Simulation summary

HSE06 run on A15 V3Pt (Pm-3n), +0.75% uniaxial strain parallel to [110] finished: theoretical band gap = 0.00 eV; vs expt.: unstrained V3Pt (Pm-3n): band gap = 0 eV (a metal, no gap)
HSE06 run on cubic HfIrCu4 (F-43m) finished: theoretical band gap = 0.00 eV
HSE06 run on Nb6Mo3W (Amm2) finished: theoretical band gap = 0.00 eV
DD-PBE0 run on tetragonal BaS2 (I4/mcm) finished: theoretical band gap = 2.63 eV; vs expt.: BaS2 (C2/c): band gap = 2.7 eV (film, 295 K, optical transmission)
HSE06 run on orthorhombic MgCd4S2Se3 (Imm2), ε_biax = -1.5% in the (001) plane finished: theoretical band gap = 1.94 eV
WC run on rhombohedral Al2Ni3In (R-3m) finished: theoretical band gap = 0.00 eV
AM05 run on CaAl2O4 (P21/m), +1.6% biaxial strain in the (001) plane finished: theoretical band gap = 5.22 eV
LDA (VWN) run on corundum-type In2S3, ε_biax = -0.5% in the (10-10) plane finished: theoretical band gap = 0.27 eV; vs expt.: unstrained In2S3 (β, I41/amd): band gap = 2.0 eV
HSE06 run on MgCd5Te6 (C222), +4.5% shear strain between [010] and [001] finished: theoretical band gap = 1.65 eV
HSE06 run on PtCoO2 (R-3m), +3% biaxial strain in the (10-10) plane, other dimensions held finished: theoretical band gap = 0.00 eV; vs expt.: unstrained PtCoO2 (delafossite 3R, R-3m): band gap = 0 eV (metallic, no gap)
r²SCAN-L run on tetragonal Au2In3Sn (P-4m2) finished: theoretical band gap = 0.00 eV
AM05 run on hexagonal Ti3Co2Ir3 (P-62m), -2.4% uniaxial strain parallel to [0001] finished: theoretical band gap = 0.00 eV
DD-RSH-CAM run on Mg2ZnO3 (Cmc21) finished: theoretical band gap = 6.09 eV
HSE06 run on monoclinic Pb7Sn3 (C2/m), (001) biaxial strain, ε∥ = +2%, ε⊥ = 0 finished: theoretical band gap = 0.00 eV
mTASK run on BaSrO2 (Pbcm), 2 + 2 superlattice finished: theoretical band gap = 4.71 eV
vdW-DF3-opt1 run on rhombohedral Zr4S7Te (R3m), using the Sn4S7Te cell parameters (remark: doubtful: the gap is so narrow that the bands may be crossed or inverted) finished: theoretical band gap = 0.09 eV
mBEEF run on Mg3Au3Ge (R-3m) finished: theoretical band gap = 0.00 eV
PBEsol run on hexagonal NiSn (P63/mmc) finished: theoretical band gap = 0.00 eV
HSE06 run on orthorhombic SnGeSi2O8 (Immm) finished: theoretical band gap = 4.60 eV
LDA run on rhombohedral Mg3CdTeS3 (R3m), uniaxial ε_[11-20] = +1%, ε⊥ = 0 finished: theoretical band gap = 1.41 eV
GW (G0W0@LDA) run on tetragonal RbNaCa2AsSb (P4mm) finished: theoretical band gap = 1.41 eV
HISS run on tetragonal Sc3PdN (I4/mcm) finished: theoretical band gap = 0.00 eV
HISS run on hexagonal ZnSe (P6222) finished: theoretical band gap = 2.10 eV; vs expt.: ZnSe (zincblende, F-43m): band gap = 2.67 eV
HSE06 run on Mo3Co3Al2 (R32), at 8 GPa finished: theoretical band gap = 0.00 eV
HISS+SOC run on orthorhombic Rb3AuBr2 (Immm) finished: theoretical band gap = 3.84 eV
LDA run on LT-TiPtGe finished: theoretical band gap = 0.87 eV
HSE06 run on NbAl (P213) finished: theoretical band gap = 0.00 eV
r²SCAN run on hexagonal VCr3B8 (P6/mmm) finished: theoretical band gap = 0.00 eV
HSE06 run on Li2TlAsI6 (R-3), +1% uniaxial strain along [0001] finished: theoretical band gap = 2.68 eV
r²SCAN run on orthorhombic CdZn3S2Se2 (Amm2) finished: theoretical band gap = 1.76 eV
HSE06 run on monoclinic CaSb2S3O (Cm), using the CaIn2S3O cell parameters finished: theoretical band gap = 1.57 eV
r²SCAN+SOC run on tetragonal Ta2CoRu5 (I4/mmm) finished: theoretical band gap = 0.00 eV